formula; symmetry; functional; remark; cell volume per atom [Å³ per atom]; expt.
YbCl2; Pbca; PET-OMATPES (a learned potential that was trained on r2SCAN), at its own relaxed structure and not DFT's; -; 24.4; volume = 25.61 Å³/atom (diffraction)
Ga3Nd3Ge2O10S3; P-62c, hexagonal; MS2; -; 15.3; -
BaHgS2; Pmc21; B3LYP; -; 30.2; volume = 27.86 Å³/atom (296 K, diffraction)
B2 IrSc; -; vdW-DF3-opt2; -; 16.4; volume = 16.48 Å³/atom (diffraction)
trimanganese silicide; Fm-3m, cubic; PBE+D3; -; 10.8; volume = 11.67 Å³/atom (diffraction)
Cd6Yb; I23, cubic; HSE06; -; 23.5; volume = 22.76 Å³/atom (diffraction)
Fe2YbO4; R-3m, rhombohedral; vdW-DF2; -; 13.4; volume = 12.33 Å³/atom (diffraction)
Gd-211; Pnma, orthorhombic; r2SCANh; -; 14.1; volume = 14.16 Å³/atom (diffraction)
C15 ZrCr2; Fd-3m; BEEF-vdW; -; 15.2; volume = 15.65 Å³/atom (diffraction)
double perovskite TaAlCa2O6; -; revPBE+D3; -; 11.1; -
paraelectric antimony sulfide iodide; Pnma, orthorhombic; AM05; -; 32.2; volume = 29.49 Å³/atom (diffraction)
skutterudite iridium triarsenide; -; B3LYP; -; 20.0; volume = 18.97 Å³/atom (diffraction)
Bi2Mo3O12; P21/c; rVV10; it relaxed far from the starting structure; 14.8; volume = 13.99 Å³/atom (diffraction)
D022 niobium trialuminide; I4/mmm, tetragonal; r2SCAN; -; 15.8; -
CrB-type yttrium monosilicide; -; rev-vdW-DF2; -; 21.4; -
InBiBa2S5; Cmc2_1, orthorhombic; HSE06+D3; -; 26.1; volume = 27.36 Å³/atom (293 K, diffraction)